DFT results

formula, symmetry, system, method, remark, result, measured
scandium indium nitride Sc3InN4, "R-3m, no. 166", "(11-20)-oriented surface, 8.1 Å film", LDA, -, E_vac − E_VBM 3.81 eV, -
GeBi2S2Te2, "R3m, no. 160", -, LDA, -, lowest optical phonon frequency at Γ (imaginary shown as negative) 39.45 cm^-1, -
body-centered cubic tantalum, -, "substitutional Au impurity, 1 in 32", MACE-MPA-0 (machine-learned potential), -, ΔE_sub -0.34 eV, -
nickel oxide (NiO), "R-3m, no. 166", "neutral O self-interstitial, 28-atom cell", PW91, -, total spin magnetic moment of the cell 0.000 μ_B; maximum site-projected spin moment 1.314 μ_B, -
Ti3Pb intermetallic, "P63/mmc, no. 194", -, r²SCAN+rVV10, -, DOS within ~0.2 eV of EF 1.109 states/eV per atom, -
beryllium cadmium zinc selenide Be2CdZnSe4, "Cm, no. 8", -, revPBE+D3, -, average volume per atom 20.6 A^3/atom, -
MnSe2, Pa-3, "neutral H interstitial, 24-atom cell", PBEsol, not the ground state, largest host-atom relaxation distance 0.069 Å, -
lanthanum yttrium oxide La3YO6, "R-3, no. 148", -, PBE, -, cell length a 10.16 Å; lattice parameter c 11.84 Å; D_calc 5.659 g/cm³; mean nearest-neighbour distance 2.320 Å; average distance between Y and its 6 nearest neighbours 2.295 Å, -
Ru2GeSi, P21, "(100) surface, 4.8 Å film", PBE, -, electron work function 4.53 eV, -
lanthanum yttrium aluminum oxide LaYAl2O6, "R32, no. 155", "neutral Al-on-La antisite defect, 40-atom cell, from the pure elements", PET-OMat-S+D3(BJ) (machine-learned potential), -, formation energy E_f 4.77 eV, -
m-lanthanum niobate, -, "Y at the La position, 1 in 4", HSE06@PBE, -, theoretical largest spacing between adjacent energy levels near the Fermi level 6.024 eV; theoretical highest occupied to lowest unoccupied eigenvalue gap 6.024 eV, "undoped LaNbO4 (monoclinic fergusonite, C2/c): band gap = 4.35 eV (powder, UV-vis diffuse reflectance)"
zirconium titanium nitride Zr2TiN3, "P-3m1, no. 164", "(10-10)-oriented surface, 5.5 Å film", PBEsol, -, electron work function 3.61 eV, -
pentalithium aluminate (Li5AlO4), "Pmmn, no. 59", "(0 1 0)-oriented surface, 12.8 Å film", r2SCAN, -, mean nearest-neighbour distance 1.826 Å; film thickness (nucleus to nucleus) 12.38 Å; shortest interatomic contact 1.739 Å, -
magnesium tantalum nitride MgTaN2, "P4/mmm, no. 123", "(1 1 0)-oriented surface, 10.9 Å film", r2SCAN, -, surface energy σ 1.31 J/m2, -
palladium nickel germanide PdNiGe2, "Pmc21, no. 26", "(0 1 0)-oriented surface, 18.0 Å film", PBEsol, -, DOS within ~0.2 eV of EF 0.415 states/eV per atom, -
Hf2ZrS3Se3, P3m1, "neutral Hf-on-Zr antisite, 36-atom cell, from the pure elements", r²SCAN+D3(BJ), -, formation energy E_f -0.02 eV, -
C14 Mg2Y, -, "neutral Y-on-Mg antisite defect (site 2 of 2), 36-atom cell", PBE, -, DOS within ~0.4 eV of EF 1.053 states/eV per atom, -
NbW3TeS3Se4, -, sheet, r2SCAN, -, formation energy per atom -0.71 eV atom⁻¹, -
yttrium scandium nitride YSc2N3, "Immm, no. 71", "(0 0 1)-oriented surface, 14.7 Å film", r2SCAN, -, electron work function 3.60 eV, -
CuPt-type InGaAs2, -, -, PET-OMat-S+D3(BJ) (machine-learned potential), -, average volume per atom 25.8 A^3/atom, -
titanium (Ti), "P6/mmm, no. 191", "(0001)-oriented surface, 14.9 Å film", PBE, -, DOS within ~0.2 eV of EF 1.035 states/eV per atom, -
CdZnSeTe(11-20) slab, "R3m, no. 160", 10.5 Å film, PBE, -, CBM depth below vacuum 3.85 eV, -
ferrous chloride (FeCl2), "R-3m, no. 166", -, rev-vdW-DF2, -, average volume per atom 20.3 A^3/atom, volume = 21.91 Å³/atom (diffraction)
boron nitride (BN), "P-6m2, no. 187", "sheet, 4 layers", r²SCAN+rVV10, doubtful, CBM depth below vacuum 1.22 eV, "BN (cubic, F-43m): electron affinity = -0.3 eV"